At the HSE06 level, CsLi2I3 [P-4m2] shows an atomic volume of 38 A^3/atom.

According to r²SCAN, the cadmium selenide CdSe [P3₁21] (remark: doubtful) has an atomic volume of 26 A^3/atom. As measured, CdSe (P63mc) has a volume of 28.05 Å³/atom (diffraction).

According to AM05, Mg3Zn3Se4Te2 [P3m1] has an atomic volume of 27 A^3/atom.

At the OFR2 level, intermetallic Ta₃Fe [Pm3̄n] shows an atomic volume of 16 A^3/atom.

At the GGA-PBEsol level, the niobium nickel germanide NbNiGe [Pnma] shows an atomic volume of 14 A^3/atom.

At the r²SCAN level, chalcopyrite CdSiAs2 [I-42d] (-2.25% biaxial strain in the (100) plane) shows an atomic volume of 23 A^3/atom.

At the GGA-PBEsol level, Hf₂N₂Se [P6₃/mmc] (+1.6% biaxial strain in the (0001) plane) shows an atomic volume of 15 A^3/atom.

According to GFN1-xTB (tight binding), WNb3Se8 [P-6m2] has an atomic volume of 18 A^3/atom.

At the HSE06 level, BaBe₂ZnB₂O₆F₂ [P3̄] (at 8 GPa) shows an atomic volume of 9 A^3/atom.

At the rigid-ion Morse (force field) level, α-PbO2-type SnO2 [Pbcn] (-1.5% biaxial strain in the (100) plane) shows an atomic volume of 12 A^3/atom. Measurements on unstrained SnO2 (P42/mnm) find a volume of 11.92 Å³/atom (diffraction).

At the CHGNet 0.3.0 (machine-learned potential) level, TiNiSi-type MnCoGe shows an atomic volume of 13 A^3/atom.

According to GAM, Zn2Cd2S2SeTe [Aem2] has an atomic volume of 27 A^3/atom.

According to HSE06+D3, C₁₆H₁₁BrO [P2₁/c] (at 1.5 GPa) has an atomic volume of 10 A^3/atom. Measurements on C16H11BrO (P21/c) at ambient pressure find a volume of 10.64 Å³/atom (153 K, diffraction).

According to MACE-MPA-0 (machine-learned potential), intermetallic CoNiAgCu [Pmm2] (-0.5% uniaxial strain along [001]) has an atomic volume of 13 A^3/atom.

At the r2SCAN+D3(BJ) level, CTe₂ [R3̄c] (at 1 GPa) shows an atomic volume of 31 A^3/atom.

At the GGA-PBEsol level, Cs₃SbO₄ [Imm2] shows an atomic volume of 26 A^3/atom.

According to r²SCAN, the scandium titanium vanadium oxide ScTi₂VO₆ [R3] has an atomic volume of 11 A^3/atom.

At the PET-OMAD-S (machine-learned potential) level, intermetallic W₂Co₂NiRh [C2] (-0.8% biaxial strain in the (001) plane) shows an atomic volume of 12 A^3/atom.

According to GGA-PBEsol, V2TaNbO8 [Cmm2] (no spin) has an atomic volume of 11 A^3/atom.

According to MACE-MPA-0 (machine-learned potential), anticotunnite Mg₂Ge has an atomic volume of 20 A^3/atom.

According to r2SCAN+D3(BJ), ZnGa2S4 [P-3m1] (at 4 GPa) has an atomic volume of 19 A^3/atom.

At the GGA-PBEsol level, the copper gallium aluminum sulfide Cu₂GaAlS₄ [I4̄] shows an atomic volume of 18 A^3/atom.

At the GGA-PBEsol level, Sc₂SbSe [R3̄m] (-3.6% biaxial strain in the (11-20) plane) shows an atomic volume of 21 A^3/atom.

At the r²SCAN level, intermetallic Ta₇CrAu₄ [I4mm] shows an atomic volume of 17 A^3/atom.